Q: What does r2SCAN give for GdPtGe [#62]?
A: The K_0 is 125 GPa.

Task: estimate the r2SCAN result for Ti3ZnN [Cmcm].
Answer: K_0 160 GPa

Task: estimate the r2SCAN result for Sc6Co5 [#71].
Answer: K_0 88 GPa

Task: estimate the r2SCAN result for monoclinic dieuropium trioxide.
Answer: K_0 122 GPa
In experiments on Eu2O3 (C2/m), the bulk modulus is 140 GPa (powder, pressure-volume equation of state).

Q: What does r2SCAN give for Y2P4O13 [C2221]?
A: The K_0 is 76 GPa.

Task: estimate the r2SCAN+rVV10 result for RuBrF3 [#65].
Answer: K_0 22 GPa

Q: What does r2SCAN+rVV10 give for cubic dirubidium sulfide?
A: The K_0 is 19 GPa.

Task: estimate the r2SCAN result for Sr2CuRh3O8 [#8].
Answer: K_0 106 GPa

Q: What does r2SCAN give for Sc2CoAgC [#123]?
A: The K_0 is 125 GPa.

Q: What does r2SCAN give for PdCu2 [#139]?
A: The K_0 is 171 GPa.

Task: estimate the r2SCAN result for Nb2IrGa [#47].
Answer: K_0 213 GPa

Task: estimate the r2SCAN result for Ca5MgIn4 [P4/mmm].
Answer: K_0 35 GPa

Task: estimate the r2SCAN+U result for FeSnF6 [P-1].
Answer: K_0 23 GPa

Q: What does r2SCAN+rVV10 give for C30H24Cl6N4O8Zn2 [#2]?
A: The K_0 is 14 GPa.

Task: estimate the r2SCAN result for La6CoPd2 [P21/c].
Answer: K_0 34 GPa

Q: What does r2SCAN give for ordered Zr2.5Ti2.5Ge3 [#38]?
A: The K_0 is 135 GPa.